DFT results

With PBE+U, we obtain for berthierite (FeSb2S4) an a of 11.544 Å, a unit cell dimension b of 3.809 Å and a cell length c of 14.722 Å. In the lab, FeSb2S4 (Pnma) shows a = 11.401, b = 3.758, c = 14.148 Å (diffraction, on the paper's own axes). Calculations on calcite-type VBO3 with optB86b-vdW yield an a of 4.622 Å and a cell length c of 14.464 Å. Experimentally, it has a = 4.573, c = 14.32 Å (diffraction). Calculations on marcasite-type OsP2 [Pnnm, no. 58] with r2SCAN meta-GGA yield an a of 5.101 Å, a unit cell dimension b of 5.909 Å and a cell length c of 2.943 Å. In the lab, it shows a = 5.084, b = 5.874, c = 2.904 Å (single crystal, 120 K, single-crystal X-ray diffraction, on the paper's own axes). Calculations on CsCl-type TlI [Pm-3m, no. 221] with revPBE+D3 (remark: D3 may have made this false) yield an a of 4.345 Å. Experiment gives it a = 4.18 Å (CsCl type). Calculations on skutterudite IrAs3 with vdW-DF2 yield an a of 8.876 Å. As measured, it has a = 8.467 Å. Calculations on Rb5Li6B11O22 [C2, no. 5] with HSEsol yield an a of 11.586 Å, a unit cell dimension b of 7.079 Å, a cell length c of 13.678 Å and an interaxial angle β of 107.37 degrees. Calculations on orthorhombic NdGaO3 with DFT (PBE) yield an a of 5.619 Å, a unit cell dimension b of 7.802 Å and a cell length c of 5.470 Å. In the lab, it shows a = 3.851 Å (perovskite, pseudocubic one-formula cell, on the paper's own axes). Calculations on Na2SrGeS4 [R3c, no. 161] with HSE06 hybrid DFT yield an a of 23.770 Å and a cell length c of 6.962 Å. Experiment gives it a = 23.543, c = 6.946 Å (296 K, diffraction). Calculations on TaV2 Laves phase [Fd-3m, no. 227] with HSEsol yield an a of 7.022 Å. In experiments on TaV2 (Fd-3m), a = 7.16 Å (MgCu2 type, neutron diffraction). With HSE06 hybrid DFT, we obtain for Cs2Sb [Pnma] an a of 16.524 Å, a unit cell dimension b of 6.487 Å and a cell length c of 11.177 Å. Experimentally, it has a = 15.985, b = 6.319, c = 10.995 Å (diffraction, on the paper's own axes). With optB86b-vdW, we obtain for KEuPSe4 [P2_1/m, no. 11] an a of 6.798 Å, a unit cell dimension b of 6.898 Å, a cell length c of 9.011 Å and an interaxial angle β of 108.02 degrees. When KEuPSe4 (P21/m) is measured, a = 6.847, b = 6.952, c = 9.044 Å (crystal structure refinement, on the paper's own axes). Calculations on GdRu2 [P63/mmc] with r2SCAN meta-GGA yield an a of 5.269 Å and a cell length c of 8.993 Å. In experiments on it, a = 5.271, c = 8.904 Å (MgZn2 type). With HSEsol, we obtain for B2 ScPt [Pm-3m, no. 221] an a of 3.259 Å. Measurements on it find a = 3.268 Å. With BLYP, we obtain for IrSn2 [Fm-3m, no. 225] an a of 6.576 Å. Experiment gives it a = 6.34 Å (fluorite, 298 K). With RPBE, we obtain for K2Mo3O10 [C2/c, no. 15] (remark: it relaxed far from the starting structure) an a of 14.456 Å, a unit cell dimension b of 9.082 Å, a cell length c of 9.027 Å and an interaxial angle β of 97.95 degrees. Calculations on CaZn2 [Imma, no. 74] with LAK yield an a of 4.599 Å, a unit cell dimension b of 7.396 Å and a cell length c of 7.611 Å. In experiments on it, a = 4.591, b = 7.337, c = 7.667 Å (on the paper's own axes). With r2SCAN+rVV10, we obtain for Cs3Sb2Br9 [P-3m1, no. 164] an a of 7.829 Å and a cell length c of 9.668 Å. Experiment gives it a = 7.902, c = 9.712 Å (layered vacancy-ordered perovskite, 300 K, powder XRD). Calculations on K3SmGa3B12S12I [P6_322, no. 182] with LAK yield an a of 12.937 Å and a cell length c of 9.413 Å. When it is measured, a = 12.921, c = 9.318 Å (293 K, diffraction). With RPBE, we obtain for alpha-MnSO4 an a of 5.402 Å, a unit cell dimension b of 8.309 Å and a cell length c of 7.128 Å. Experiment gives it a = 5.267, b = 8.046, c = 6.848 Å (diffraction, on the paper's own axes). With BLYP, we obtain for carobbiite (KF) an a of 5.460 Å. Measurements on KF (Fm-3m) find a = 5.34 Å (298 K). Calculations on orthorhombic As2O5 with optB86b-vdW yield an a of 4.680 Å, a unit cell dimension b of 8.470 Å and a cell length c of 8.753 Å. In the lab, it shows a = 4.626, b = 8.45, c = 8.646 Å (diffraction, on the paper's own axes). With HSE06 hybrid DFT, we obtain for B2 TiFe an a of 3.075 Å. As measured, TiFe (Pm-3m) has a = 2.978 Å (bcc, 298 K). With r2SCAN meta-GGA, we obtain for Ag2PdO2 [Immm, no. 71] an a of 3.010 Å, a unit cell dimension b of 4.554 Å and a cell length c of 9.938 Å. Measurements on it find a = 3.008, b = 4.555, c = 9.898 Å (diffraction, on the paper's own axes). With B3LYP, we obtain for rock-salt EuTe an a of 6.737 Å. As measured, it has a = 6.57 Å (rock-salt).